Computed values

According to PBEsol, In$_2$Al$_3$As$_2$Sb$_3$ (No. 44) has an effective mass of electrons of 0.05 mₑ.
According to SevenNet-l3i5 (machine-learned potential), Cs$_3$KAg$_4$O$_4$ (No. 1) has a bulk modulus of 21 GPa.
At the r2SCAN level, SnSiC (No. 164) (+3% uniaxial strain along [1-100]) shows a lattice constant a of 3.731 Å, a length of lattice vector c of 9.240 Å, a density of 4.821 g/cm3, a mean nearest-neighbour distance of 2.040 Å, a smallest first-neighbour distance of carbon of 1.558 Å and a first-shell C bond distance (max.) of 1.558 Å.
At the PBEsol level, chromium tetraboride (No. 71) (-1.6% uniaxial strain along [100]) (remark: without LO-TO splitting) shows an ω$_{max}$(Γ) of 977 cm^-1.
When Mn3SnN (Pm-3m) is measured, the ordered moment is 2.5 μB (powder, for Mn, 250 K, neutron diffraction). At the PBEsol level, Mn$_3$SnN antiperovskite shows a N(E) within ~0.4 eV of E$_F$ of 0.931 states/eV per atom, a spin polarization ratio near the Fermi energy of -21.68 % and a maximum spin magnetic moment on a single atom of 0.787 Bohr magnetons.
At the HSE06 level, BaIn2Ga2 (I4/mmm) (+2.4% biaxial strain in the (110) plane) shows a calculated band gap of 0.00 eV.
At the rSCAN level, CuAu$_3$I$_4$ (No. 215) shows an alloy formation enthalpy from the F$\bar{4}$3m parent compounds CuI and AuI of 3.316 meV per atom.
At the HSE06 level, Ga$_2$Al$_3$As$_5$ (No. 8) (-1.6% uniaxial strain along [100]) shows an average volume per atom of 22.7 Å3/atom.
At the SevenNet-l3i5 (machine-learned potential) level, Sc$_2$Ni$_2$Si (No. 71) (-2.25% biaxial strain in the (001) plane, other dimensions held) shows a minimum optical phonon frequency ω$_{min}$ at the Γ point (imaginary modes negative) of 126.4 cm^-1.
At the MACE-MPA-0 (machine-learned potential) level, NiAu4 (I4/m) shows a highest phonon frequency at q = 0 for the cell used in the calculation of 146.7 cm^-1.
At the HSE06 level, InAl$_3$P$_3$Bi (No. 156) (at 3 GPa) shows a calculated band gap of 0.31 eV.
At the BLYP level, Mg$_6$SeO$_5$ (No. 157) shows an average volume per atom of 14.5 Å3/atom.
At the PBEsol level, Cd5Ag (P4/mmm) shows a N(E) within ~0.2 eV of E$_F$ of 0.378 states/eV per atom, a Drude ħω_p (rms average over x, y and z) of 9.354 eV, an ab-plane unscreened plasma frequency of 9.438 eV, a ħω_p,c of 9.182 eV, a direction-averaged ρλ of 7.931 10⁻¹⁶ Ω m² and an in-plane ρ$_0$ × λ (⊥ c) of 7.781 10⁻¹⁶ Ω m².
At the r2SCAN level, La6CoO12 (R-3) (remark: without LO-TO splitting) shows an ω$_{max}$(Γ) of 558 cm^-1.
According to PET-MAD-S 1.6 (machine-learned potential), molybdenum(III) oxide (No. 167) (+1.5% uniaxial strain along [11-20]) has a minimum optical phonon frequency ω$_{min}$ at the Γ point (imaginary modes negative) of 198.8 cm^-1.
According to PBEsol, Na$_3$AlGa$_2$O$_6$ (No. 12) has an E$_{form}$ of -2.12 eV per atom.